| Compound | Symmetry | Case | experiment | Method | Remark | Result |
|---|---|---|---|---|---|---|
| rhombohedral Al$_{3}$Hf$_{2}$Zn | R$\bar{3}$m | - | - | r2SCAN | - | crystal density 8.30 g/cm^3; energy relative to competing phases -27 meV/atom; E$_{coh}$ 4.66 eV/atom; density of states at the Fermi energy 0.33 per eV per atom |
| Mg2Si2AsP3 | C2 | - | - | perturbation theory (r2SCAN) | - | high-frequency dielectric constant ε$_{∞}$ used in the AMSET calculation 8.0 |
| cubic BiGaSn$_{2}$ | Fm$\bar{3}$m | - | - | r2SCAN+rVV10 | - | crystal density 8.17 g/cm^3; energy relative to competing phases 244 meV/atom; E$_{coh}$ 2.88 eV/atom; density of states at the Fermi energy 0.63 per eV per atom |
| monoclinic AgInSe$_{3}$Zn | Cm | - | - | AMSET without the carriers' screening of phonons (r2SCAN's bands fitted to HSE06's, with spin-orbit coupling) | - | μ$_{e}$ (n = 10¹⁹ cm⁻³, 900 K, AMSET) 106 cm²/Vs |
| MgMnFeTaO6 | R3 | - | - | r2SCAN+U | - | shear modulus of elasticity 80 GPa; E-modulus 209 GPa |
| tetragonal RuV$_{8}$ | I4/mmm | - | - | r2SCAN | - | crystal density 7.12 g/cm^3; energy relative to competing phases 3 meV/atom; E$_{coh}$ 5.02 eV/atom; density of states at the Fermi energy 1.28 per eV per atom |
| In2TeSe4 | I4/m | - | - | Kwant, on bands from HSE06 with spin-orbit coupling | for an indirect gap, without phonons | reverse tunneling current at V$_{R}$ = 0.3 V -2.43 log₁₀ of A/cm² |
| tetragonal Al$_{8}$Mn$_{4}$Tb | I4/mmm | - | - | r2SCAN | 4f moments left out | magnetic moment per atom 0.00 μB/atom |
| rhombohedral AlMn$_{2}$Pd$_{4}$Sn | R$\bar{3}$m | - | - | r2SCAN | - | ρλ figure of merit 12.0 10⁻¹⁶ Ω m²; ρλ along the best axis 11.3 10⁻¹⁶ Ω m²; ρ$_{0λ}$ along the worst transport axis 13.8 10⁻¹⁶ Ω m²; current spin polarization P (majority minus minority) 45 % |
| orthorhombic Mn$_{2}$O$_{5}$Sr$_{2}$ | Pbam | - | ordered moment 3.44 μB (for Mn, 20 K, neutron powder diffraction) | r2SCAN+U | - | largest atomic magnetic moment 3.19 μ_B; saturation magnetic polarisation J$_{s}$ 0.00 T; FM stabilisation energy against the most favourable competing order -44 meV per magnetic atom |
| tetragonal As$_{4}$BrLa$_{5}$ (1 0 0) | I4/m | - | - | r2SCAN+rVV10 | - | E$_{vac}$ − E$_{F}$ 2.88 eV |
| AgZn2InTe4 | I-4 | - | - | G0W0 from r2SCAN (with r2SCAN's spin-orbit coupling added) | - | computed E$_{g}$^dir (G0W0+SOC) 1.22 eV; computed offset of the smallest direct gap above the band gap in G0W0 with SOC 0.00 eV |
| N-niobium pentoxide | C2/m | - | Nb2O5 (orthorhombic, Pbam): band gap 3.5 eV | HSE06 | - | computed E$_{g}$ (direct) 3.48 eV |
| CaFe2O4-type BaHo$_{2}$O$_{4}$ | - | - | - | HSE06 | - | κ$_{L}$ along the highest-κ$_{L}$ direction (BTE, HSE06, 300 K) 9.01 W/(m K) |
| Sr2CdP2 | Cmc21 | (011) surface | - | r2SCAN | - | surface energy σ 0.78 J/m2 |
| tetragonal Cr$_{2}$MoO$_{6}$ | P4$_{2}$/mnm | - | - | r2SCAN+U | - | shear modulus of elasticity 109 GPa; E-modulus 282 GPa |